DFT results

r2SCAN predicts that monoclinic BiSbGa2Te6 [Pm, #6] has a computed band gap Eg of 0.18 eV.

r2SCAN+rVV10 predicts that a film, in (001) orientation, of PbS (~12 Å thick, outermost Pb replaced by Sn) has a computed band gap Eg of 1.21 eV.

HSE06@PBE predicts that the (010) surface of GeSiN2O [Cc] (5.6 Å film) has a computed band gap Eg of 3.42 eV.

PBE gives the (010) surface plane of orthorhombic Ga2InAs3 [Imm2, #44] (thickness t = 6.2 Å) a computed band gap Eg of 0.26 eV.

PBE0@PBE gives trigonal Ag2BaS2 [P-3m1, #164] a computed band gap Eg of 2.68 eV.

HSE06+D3(BJ) predicts that a sheet of Sb2S3 has a computed band gap Eg of 1.76 eV.

r2SCAN gives the (11-20) surface of PbFCl [P63/mmc] (4.3 Å film) a computed band gap Eg of 4.52 eV. Experiment gives bulk PbFCl (P4/nmm) a band gap of 5.2 eV (single crystal, reflection spectroscopy).

rSCAN predicts that the (11-20) surface plane of rhombohedral ordered Ga0.5Al0.5N [R3m, #160] (thickness t = 6.3 Å) has a computed band gap Eg of 2.30 eV.

RPBE gives the (010) surface of Ba3Cd2As4 [C2/m] (7.0 Å film) a computed band gap Eg of 0.00 eV.

HSE06 predicts that orthorhombic ordered Sc0.75Al0.25N [Pmmm, #47] has a computed band gap Eg of 1.20 eV.

HSE06@PBE gives M'-YTaO4 [P2/c] a computed band gap Eg of 5.93 eV. In experiments on it, the optical gap is 5.1 eV (at an unstated temperature, from absorption and luminescence, on a powder).

PBEsol predicts that the (11-20) surface plane of AlB2-type ScB2 [P6/mmm, #191] (thickness t = 6.3 Å) has a computed band gap Eg of 0.00 eV. Experiment gives bulk ScB2 (P6/mmm) a band gap of 0 eV (a metal, no gap).

PBE gives the (010) surface plane of monoclinic PtIrSi2 [P2_1/m, #11] (thickness t = 7.1 Å) a computed band gap Eg of 0.00 eV.

WC predicts that the (001) surface of ZrNi4As2 [P42/mnm] (5.6 Å film) has a computed band gap Eg of 0.00 eV.

r2SCAN+rVV10 gives orthorhombic CdBa2As2 [Cmc2_1, #36] a computed band gap Eg of 0.78 eV.

HSEsol gives trigonal MgBaLi2AsPO8 [P3, #143] a computed band gap Eg of 6.21 eV.